With AM05, we obtain for FeLiC2O6 (space group R-3) (remark: not the ground state) a calculated energy gap of 0.5 eV.
Calculations on ZrGeO4 (space group P4/nbm) (+2% biaxial strain in the (001) plane, other dimensions held) with hybrid DFT (HSE06) yield a calculated energy gap of 5.2 eV.
With hybrid DFT (HSE06), we obtain for SrPdBr6 (space group R-3) (+1% uniaxial strain along [1-100]) a calculated energy gap of 1.9 eV.
With DFT-PBEsol, we obtain for In4Al8Fe9 (space group P1) (biaxial ε_∥ = +2.25%, (100) plane) a calculated energy gap of 0.0 eV.
Calculations on Ba4Te3S (space group Pm-3m) with DFT (LDA) yield a calculated energy gap of 1.5 eV.
Calculations on UGeSe (space group I4/mmm) (uniaxial [001] strain of +1%) with hybrid DFT (HSE06) yield a calculated energy gap of 0.0 eV.
With hybrid DFT (HSE06), we obtain for AlIn5P5As (space group P3m1) a calculated energy gap of 1.3 eV.
With HSE06+D3, we obtain for LaFCl2 (space group P63/mmc) (+1.6% biaxial strain in the (0001) plane) (remark: doubtful: two programs disagree under rev-vdW-DF2) a calculated energy gap of 6.0 eV.
Calculations on Ca2HgO3 (space group P-3m1) with hybrid DFT (HSE06) yield a calculated energy gap of 2.5 eV.
Calculations on Hg3MgS2Se2 (space group Fmm2) with DFT (LDA) (remark: doubtful: the gap is so narrow that the bands may be crossed or inverted) yield a calculated energy gap of 0.0 eV.
Calculations on Hf2CN (space group C2/m) with rMS-RPBEl yield a calculated energy gap of 0.0 eV.
Calculations on Pb2Sn2SeS3 (space group Cmmm) (-0.5% uniaxial strain along [001]) with hybrid DFT (HSE06) yield a calculated energy gap of 0.0 eV.
With DD-r²SCANH, we obtain for CsPb2F5 (space group I4/mmm) a calculated energy gap of 6.3 eV.
With DFT (r2SCAN), we obtain for Cs2HI (space group P4/mbm) a calculated energy gap of 3.3 eV.
With GLLB-SC, we obtain for Tl2ZnF4 (space group I4/mmm) (+2% biaxial strain in the (001) plane, other dimensions held) a calculated energy gap of 6.7 eV.
With DFT (r2SCAN), we obtain for Heusler GaMnCo2 (biaxial ε_∥ = +2.4%, (001) plane) a calculated energy gap of 0.0 eV. As measured, unstrained GaMnCo2 (Fm-3m) has a band gap of 0 eV (a metal, no gap).